First-principles data

indium monosulfide [I4/mmm] by WC -> volume 21.6 Å³ per atom; vs lab value: InS (Pnnm): volume 23.29 Å³/atom (diffraction)
double perovskite BiCuCs2Cl6 [Fm-3m] by WC -> volume 27.8 Å³ per atom
Y3Cd4Al2 [C2/m] by DFT (PBEsol) -> volume 22.5 Å³ per atom
ordered Cd0.6Zn0.4S0.4Te0.6 [Imm2] by BEEF-vdW -> volume 29.8 Å³ per atom
ordered Ga0.4Al0.6As0.2Sb0.8 [Cm], under uniaxial strain of +2% in the [010] direction by PET-OMat-S (machine-learned potential) -> volume 29.1 Å³ per atom
SnAsO4F [C2/m] by DFT (PBEsol) -> volume 14.4 Å³ per atom
ordered HgSe0.8Te0.2 [R3m], (0001) plane strained biaxially by -1.5% by Stillinger-Weber (force field) -> volume 28.7 Å³ per atom
RhIr5Ta2 [Amm2] by PET-OMat-S (machine-learned potential) -> volume 15.0 Å³ per atom